DFT results

## NiCuAl2 [P4mm]
MACE-MPA-0 (machine-learned potential) results
elastic constant C11: 100.5 GPa
elastic constant C12: 126.4 GPa
elastic constant C13: 91.44 GPa
elastic constant C33: 255.8 GPa
elastic constant C44: 78.84 GPa

## disodium oxide [Pn-3m], on the lattice of Ag2O
SevenNet-l3i5 (machine-learned potential) results
elastic constant C11: 36.63 GPa
elastic constant C12: 55.80 GPa
elastic constant C44: 4.08 GPa

## platinum
GFN1-xTB (tight binding) results
elastic constant C11: 198.7 GPa
elastic constant C12: 188.9 GPa
elastic constant C44: -15.37 GPa
experiment: C11 347 GPa (fcc), C12 245.8 GPa (single crystal, 300 K, inelastic X-ray scattering), C44 76.5 GPa (single crystal, 300 K)

## KCuWN2 [P-4m2]
PET-OMat-S (machine-learned potential) results
elastic constant C11: 51.11 GPa
elastic constant C12: 113.3 GPa
elastic constant C13: 25.11 GPa
elastic constant C33: 79.88 GPa
elastic constant C44: 0.83 GPa